DFT results

## rhombohedral Ga2Al3N5 in R3m, at a pressure of 4 GPa
PET-OMAD-S (machine-learned potential) results
κl,avg (300 K): 126.8 W/(m·K)
κL (⊥ c, 300 K): 155.2 W/(m·K)
lattice thermal conductivity (κxx + κyy + κzz)/3 at 300 K with one isotope per element: 135.4 W/(m·K)

## zinc-blende ZnSe, uniaxial [111] strain of +1.5%
PET-MAD-S 1.6 (machine-learned potential) results
κl,avg (300 K): 21.02 W/(m·K)
κL (⊥ c, 300 K): 20.84 W/(m·K)
c-axis component of the lattice thermal conductivity tensor at 300 K: 21.38 W/(m·K)
lattice thermal conductivity (κxx + κyy + κzz)/3 at 300 K with one isotope per element: 22.42 W/(m·K)
measured: unstrained ZnSe (F-43m): thermal conductivity = 18 W/(m K) (300 K, CVD material), thermal conductivity = 19 W/(m K) (300 K); unstrained ZnSe (sphalerite, F-43m): thermal conductivity = 19 W/(m K)

## HT-LiCoO2
DFT (PBEsol) results
κl,avg (300 K): 27.18 W/(m·K)
κL (⊥ c, 300 K): 36.91 W/(m·K)
c-axis component of the lattice thermal conductivity tensor at 300 K: 7.702 W/(m·K)
lattice thermal conductivity (κxx + κyy + κzz)/3 at 300 K with one isotope per element: 27.60 W/(m·K)
measured: thermal conductivity = 4 W/(m K) (polycrystal, 280 K, steady-state)

## rhombohedral BeTe in R-3m
PET-MAD-S 1.6+D3(BJ) (machine-learned potential) results
κl,avg (300 K): 18.44 W/(m·K)
κL (⊥ c, 300 K): 26.19 W/(m·K)
c-axis component of the lattice thermal conductivity tensor at 300 K: 2.942 W/(m·K)
lattice thermal conductivity (κxx + κyy + κzz)/3 at 300 K with one isotope per element: 20.14 W/(m·K)